{"compound": "monoclinic TiIrO4", "space_group": "P2_1/c, No. 14", "system": "(010) surface, d_slab = 9.7 Å", "method": "PBE+U", "ionization potential [eV]": 6.16}
{"compound": "tetragonal ZrSiO4 (zirconium(IV) silicate)", "space_group": "I-4m2, No. 119", "system": "(100) surface, d_slab = 3.8 Å", "method": "PBE", "ionization potential [eV]": 7.30}
{"compound": "trigonal Al3PAs2", "space_group": "P3m1, No. 156", "system": "(11-20) surface, d_slab = 8.0 Å", "method": "PBE", "ionization potential [eV]": 5.47}
{"compound": "antifluorite sodium monosulfide", "space_group": "Fm-3m, No. 225", "system": "(111) surface, d_slab = 3.8 Å", "method": "PBE+D3", "ionization potential [eV]": 3.73}
{"compound": "MgHgSeTe", "space_group": "P3m1", "system": "(11-20) surface, 4.4 Å film", "method": "revTPSS", "ionization potential [eV]": 5.86}
{"compound": "rhombohedral Si2GeSn", "space_group": "R3m, No. 160", "system": "(11-20) surface, 4.1 Å slab, dangling bonds saturated with H", "method": "PBEsol", "ionization potential [eV]": 5.03}
{"compound": "hexagonal La2O3", "space_group": "P-3m1", "system": "(0001) surface, 12.4 Å film", "method": "LDA", "ionization potential [eV]": 5.95}
{"compound": "MgGeN2", "space_group": "P3m1", "system": "(11-20) surface, 16.0 Å film", "method": "vdW-DF-C09", "ionization potential [eV]": 4.45}
{"compound": "BiSbSeTe2", "space_group": "R3m", "system": "sheet, 1 layer", "method": "HSE06@PBE", "remark": "doubtful", "ionization potential [eV]": 5.24}
{"compound": "Ge3N4 (trigermanium tetranitride)", "system": "(0001) slab, thickness ~8 Å, P replacing the outermost N atoms", "method": "PBE0@PBE", "ionization potential [eV]": 6.97}
{"compound": "monoclinic Ga4Te2SeS", "space_group": "Pm, No. 6", "system": "2D sheet, 1 monolayer", "method": "r2SCAN", "ionization potential [eV]": 5.77}
{"compound": "rhombohedral InAlPAs", "space_group": "R3m, No. 160", "system": "(11-20) surface, d_slab = 4.1 Å", "method": "WC", "ionization potential [eV]": 5.46}
{"compound": "Al3P2As", "space_group": "Pmn21", "system": "(100) surface, 5.9 Å film", "method": "PBE", "ionization potential [eV]": 5.48}
{"compound": "monoclinic Sn3SiGe2C6", "space_group": "Cm, No. 8", "system": "(010) surface, d_slab = 15.3 Å", "method": "r2SCAN", "ionization potential [eV]": 5.14}
{"compound": "rhombohedral Cs3RbBr2I2", "space_group": "R-3m, No. 166", "system": "(10-10) surface, d_slab = 7.4 Å", "method": "PBEsol0", "ionization potential [eV]": 5.73}
{"compound": "ilmenite-type lithium metaniobate", "space_group": "R-3, No. 148", "system": "(10-11) surface, d_slab = 13.0 Å", "method": "PBE", "ionization potential [eV]": 7.40}
{"compound": "Ga6Se3Te2S", "system": "Te(Se)^× (site 1 of 2) in a sheet, supercell size: 36 atoms", "method": "PBE+D3(BJ)", "remark": "doubtful", "ionization potential [eV]": 5.73}
{"compound": "hexagonal TiO2 (titanium(IV) oxide)", "space_group": "P6_222, No. 180", "system": "(11-20) surface, d_slab = 9.5 Å", "observed": "TiO2 (phase not stated): ionisation energy = 7.3 eV", "method": "PBE", "ionization potential [eV]": 7.20}
{"compound": "orthorhombic palladium disulfide", "system": "2D sheet, 1 monolayer", "method": "rev-vdW-DF2", "ionization potential [eV]": 5.77}
{"compound": "4H-stannic sulfide", "system": "2D sheet, 1 monolayer", "observed": "SnS2 (P-3m1): ionisation energy = 6.44 eV (single crystal, 300 K, slight surface contamination, possible band bending, XPS)", "method": "HSE06@PBE", "ionization potential [eV]": 7.31}
{"compound": "monoclinic Si2AsP", "space_group": "Cm, No. 8", "system": "2D sheet, layer count 2", "method": "PBE+D4", "remark": "doubtful", "ionization potential [eV]": 5.26}
{"compound": "argutite (germanium(IV) oxide)", "system": "(110) surface, d_slab = 6.3 Å", "method": "HSE06@PBE", "ionization potential [eV]": 9.46}
{"compound": "Al4Te2SeS", "system": "2D sheet", "method": "HSE06@PBE", "remark": "doubtful", "ionization potential [eV]": 5.54}
{"compound": "zinc-blende ZnS", "space_group": "F-43m", "system": "(110) surface, 9.5 Å film", "observed": "ionisation energy = 7.5 eV ((110) face, photoemission)", "method": "HSE06@PBE", "ionization potential [eV]": 6.85}